Computed values

PBEsol run on tetragonal NiCo₄RhIr₂ in P4/mmm finished: average volume per atom = 11.6 Å3/atom
MACE-MPA-0 (machine-learned potential) run on HgCd2S2Se in I4mm (remark: without LO-TO splitting) finished: highest-frequency Γ mode without LO–TO splitting = 211 cm^-1
PBEsol run on tetragonal AlCuAg₂Se₄ in I4̄ finished: ΔEf = -0.27 eV/atom
r²SCAN run on RuAl2 in I4/mmm, +1% uniaxial strain along [001] finished: average volume per atom = 13.8 Å3/atom
PET-OMat-S (machine-learned potential) run on rhombohedral AlTa₂HfC₃ in R3m finished: average volume per atom = 12.5 Å3/atom
PET-OMat-S (machine-learned potential) run on trigonal PuK₂Cl₆ in P3̄m1 finished: ΔEf = -2.06 eV/atom
evGW0@r2SCAN run on monoclinic AlLiSiGeO₆ in P2, -0.5% biaxial strain in the (010) plane finished: calculated min. direct gap = 8.119 eV
GAM run on Cu2MgSnS2Se2 in C2 finished: mh* (harmonic average over directions) = 0.319 m₀
r²SCAN run on tetragonal Ga₅CoLu in P4/mmm, -0.8% uniaxial strain along [110] finished: average volume per atom = 16.3 Å3/atom
PBEsol run on trigonal SrSbAsO₆ in P3̄1m finished: extinction coefficient k at 193 nm = 0.234, mean long-wavelength refractive index = 1.888, birefringence (ne − no) = -0.196
HSE06 run on ScMnCl5 in C2/c, spins 90° spiral finished: magnetic moment = 0.00 μB per atom
PBEsol run on rhombohedral ordered Ga₂.₅Al₀.₅N₂P in R3 finished: mh* (harmonic average over directions) = 0.489 m₀
PBEsol+SOC run on URe2 in P63/mmc finished: electronic density of states near the Fermi level (within about 0.4 eV) = 1.804 states/eV per atom
HSE06 run on tetragonal Ag₂PtY₃ in P4/mmm finished: calculated electronic band gap = 0.00 eV
optB88-vdW run on HfZrTaSe6 in Cm finished: electronic density of states near the Fermi level (within about 0.2 eV) = 0.348 states/eV per atom
GLLB-SC run on orthorhombic GaAlS₂Se in Cmc2₁, -1.6% biaxial strain in the (010) plane finished: calculated electronic band gap = 4.07 eV
PBEsol run on Fe4CoAl5 in P4/mmm finished: D_calc = 6.050 g/cm³, average nearest-neighbor distance = 2.455 Å, a-axis lattice constant = 2.836 Å, c lattice constant = 14.24 Å, ⟨dNN⟩ (Co site, 8-fold coordination) = 2.461 Å
PBEsol run on tetragonal Ni₂PtFeMn₂ in P4mm finished: magnetic moment = 1.95 μB per atom
r²SCAN run on rhombohedral zinc tin trioxide in R32 finished: B0 = 179 GPa
vdW-DF-cx run on Rh4CuZnGa2 in P4/mmm, P4/mmm order with 100% unlike pairs finished: electronic density of states near the Fermi level (within about 0.4 eV) = 0.664 states/eV per atom
LDA run on β-bismuth(I) iodide in C2/m finished: ΔEf = -0.70 eV/atom; vs expt.: formation enthalpy -13.33 kcal/mol (298 K)
r2SCAN+SOC run on hexagonal Bi₂VZr₃Ta₃ in P6̄2m finished: average volume per atom = 20.8 Å3/atom
HSE06 run on Ca2Ni2O5 in P4/mmm, +1.2% biaxial strain in the (110) plane finished: average volume per atom = 11.1 Å3/atom
PET-OMat-S (machine-learned potential) run on monoclinic Al₂PtTi in P2₁/m finished: lowest zone-centre optic mode frequency (negative when imaginary) = 77.10 cm^-1
r²SCAN run on orthorhombic PbPdHf in Pnma finished: average volume per atom = 21.1 Å3/atom
HSE06+D3 run on tetragonal carbon diselenide in P4₂/mnm, at 3 GPa (remark: doubtful) finished: mh* (harmonic average over directions) = 0.541 m₀
r²SCAN run on tetragonal Pt₅CrP in P4/mmm, spins alternating (100) planes finished: magnetic moment = 0.00 μB per atom
r²SCAN run on orthorhombic Bi₂PdBa in Cmcm finished: average volume per atom = 31.2 Å3/atom
BEEF-vdW run on TaTiW2Co8 in P3m1 finished: average volume per atom = 12.3 Å3/atom
PBEsol+DMFT run on rock-salt NbC in Fm-3m, +3.38% shear strain between [110] and [001] finished: calculated electronic band gap = 0.00 eV; vs expt.: unstrained NbC (Fm-3m): band gap 0 eV (a metal, no gap)
LDA run on triclinic C₂H₆N₁₀O₂ in P1̄ (remark: doubtful) finished: effective mass of electrons = 3.10 m₀
MACE-MPA-0 (machine-learned potential) run on HfPd2Te3Se3 in P3m1 finished: lowest zone-centre optic mode frequency (negative when imaginary) = 11.17 cm^-1